DFT results

compound, space group, case, functional, result, experimental value
In2O3, P63/mmc, at 4 GPa, r2SCAN, volume 13.1 Å³/atom, In2O3 (R-3c) at ambient pressure: volume = 12.61 Å³/atom (diffraction)
HfSn4S6Se4, P3m1, "+1.5% biaxial strain in the (0001) plane, other dimensions held", HSE06+D3(BJ), calculated band gap 1.15 eV, -